Simulation summary

At the DFT (PBE) level, Li₂Co₃B₂ (Pbam) shows an atomic volume of 9 Å³/atom.
At the DFT (PBE) level, PbHgSeTe (Pmm2) shows a density of 6.534 g/cm³, a mean NN distance of 2.847 Å, a cell parameter a of 4.636 Å, a b-axis length of 4.910 Å, a cell parameter along the c axis of 6.858 Å and a mean distance d_avg of the 4 nearest atoms from the Pb site of 3.069 Å.
According to r2SCAN meta-GGA, SnSi₃C₄ (P4̄3m) has a calculated minimum direct energy gap of 2.089 eV.
At the CHGNet 0.3.0 (machine-learned potential) level, In4NAs3 (Pmm2) (+2% biaxial strain in the (010) plane) shows an atomic volume of 26 Å³/atom.
According to PBEsol+D3, AlN (P63/mmc) (+1.5% uniaxial strain along [11-20], other dimensions held) (remark: doubtful) has an electron effective mass m* of 0.43 m₀.
According to rigid-ion Morse (force field), MgZnSc₄O₈ (F4̄3m) has an isotropic aggregate VP of 8.109 km s⁻¹, a shear sound speed (polycrystalline) of 4.291 km s⁻¹ and an elastic Debye temperature θD of 625.0 K.
According to r2SCAN meta-GGA, MnZn (Pm-3m) (remark: doubtful) has an atomic volume of 14 Å³/atom. Experimentally, it has a volume of 14.47 Å³/atom (diffraction).
According to DFT (PBE), Cd₂SnMgO₄ (Pmm2) ((001)-plane biaxial strain: +1.6%, cell clamped out of plane) has a strain energy of 3.778 meV atom⁻¹ and a half-trace of the in-plane stress tensor (compression negative) of 2.392 GPa.
At the PET-OMAD-S (machine-learned potential) level, Ga₂AlBN₄ (P3m1) (under an applied pressure of 8 GPa) shows an atomic volume of 9 Å³/atom.
According to DFT (PBE), Hg₃Zn₅S₈ (P3m1) (ε_biax = +2% in the (0001) plane) has a strain energy of 5.446 meV atom⁻¹ and a half-trace of the in-plane stress tensor (compression negative) of 2.033 GPa.
According to PET-MAD-S 1.6 (machine-learned potential), Si₄GeSn₃ (Cm) ([100] axis strained uniaxially by -2%) has a strain energy of 2.916 meV atom⁻¹ and a uniaxial stress (tension positive) of -1.855 GPa.
According to r2SCAN+D3(BJ), VGe₂Sb (P3m1) (under an applied pressure of 4 GPa) has a cell parameter a of 3.824 Å, a cell parameter along the c axis of 19.87 Å, a density of 6.293 g/cm³, a mean NN distance of 2.548 Å, a minimum distance from Ge to its nearest neighbors of 2.425 Å and a largest Ge–ligand distance in the first coordination shell of 2.766 Å.
At the PET-OMAD-S (machine-learned potential) level, HfMoSi (Ima2) shows a Voigt–Reuss–Hill shear modulus of 88.27 GPa, a Young's modulus (Voigt–Reuss–Hill average) of 225.8 GPa, a νH of 0.279, an isotropic aggregate VP of 5.255 km s⁻¹, a shear sound speed (polycrystalline) of 2.910 km s⁻¹ and an elastic Debye temperature θD of 382.5 K.
At the GFN1-xTB (tight binding) level, Ti₄C₃ (R3̄m) (ε_biax = +1.5% in the (101̄0) plane) (remark: doubtful: it relaxed to a cell whose proportions differ from the given one's by over 8%) shows an atomic volume of 13 Å³/atom.
According to DFT (PBE), AgNO₃ (R3m) (remark: doubtful) has a hole effective mass mh* harmonically averaged over directions of 2.394 m₀.
At the DFT (PBEsol) level, Pb₂TiSnO₆ (P4/mmm) shows a calculated E_gap of 1.8 eV.